compound	symmetry	theory	remark	volume [Å³/atom]	experiment
cubic GdPt2	Fd-3m, No. 227	r2SCANh	-	18.8	volume 18.54 Å³/atom (diffraction)
Pb5Ge3O11	P3	revPBE	-	19.1	volume 16.95 Å³/atom (298 K, diffraction)
CdCl2-type CoCl2	-	r2SCAN+D3	D3 may have made this false	20.6	volume 21.09 Å³/atom (diffraction)
monoclinic TlGaSe2	-	vdW-DF2	-	32.1	volume 28.00 Å³/atom (diffraction)